With DFT-PBEsol, we obtain for ordered AgInSe0.5Te1.5 (space group C2) (-1.2% biaxial strain in the (001) plane) a longest distance from Te to its first shell of neighbours of 2.800 Å and a strain normal to the (001) plane of 1.470 %.
Experimentally, NiRh2Sn (Fm-3m) has a volume of 14.44 Å³/atom (diffraction). Calculations on Heusler NiRh2Sn with PET-OMat-S (machine-learned potential) yield a volume of 14.8 Å³ per atom.
With rSCAN, we obtain for H6LiPbTi (space group P42/mmc) (remark: doubtful: it includes the strain energy of another functional's geometry) an energy of formation of 0.09 eV per atom.
Experimentally, SrHfO3 (Pnma) has a formation enthalpy of -1784 kJ/mol (298 K, Kubaschewski's thermochemical tables). Calculations on SrHfO3 (space group Imma) with DFT-r2SCAN (remark: doubtful: it includes the strain energy of another functional's geometry) yield an energy of formation of -3.65 eV per atom.